Calculated properties

zinc-blende GaSb by PET-OMat-S (machine-learned potential) => V/N 30 Å^3/atom
InGa3Te4 in P3m1, (0001) biaxial strain, ε = +1% by PBE+D3(BJ) => V/N 32 Å^3/atom
GeSi2N4 in P21/m, ε_[001] = +1.6%, uniaxial by GGA-PBE => V/N 11 Å^3/atom
TiWN2 in Pmm2 by GGA-PBEsol => V/N 10 Å^3/atom
cristobalite-type BPO4 in I-4, (001) biaxial strain, ε = +0.8% by MACE-MPA-0+D3(BJ) (machine-learned potential) => V/N 11 Å^3/atom [expt.: unstrained BPO4 (I-4): volume 10.38 Å³/atom (diffraction)]
Hf2V2CN3 in C2/m, (100) biaxial strain, ε = +1% by MACE-MPA-0 (machine-learned potential) => V/N 11 Å^3/atom
LiTaO3 in Cmcm by MACE-MPA-0+D3(BJ) (machine-learned potential) => V/N 14 Å^3/atom [expt.: LiTaO3 (R3c): volume 10.56 Å³/atom (diffraction)]
Cu6STe5 in Pmm2, (001) biaxial strain, ε = +1% by PBE+D3(BJ) => V/N 21 Å^3/atom
Fe2Co3Ni3 in P-4m2, (001) biaxial strain, ε = -0.5% by MEAM (force field) => V/N 11 Å^3/atom
PbSnSe2 in R-3m by GGA-PBE => V/N 29 Å^3/atom
rock-salt NiO, (001) biaxial strain, ε = +2.4% by GGA-PBE (remark: not the ground state; doubtful) => V/N 9 Å^3/atom [expt.: unstrained NiO (Fm-3m): volume 9.12 Å³/atom (diffraction)]
Al2PAs in R3m, (0001) biaxial strain, ε = -2.4% by GGA-PBEsol => V/N 21 Å^3/atom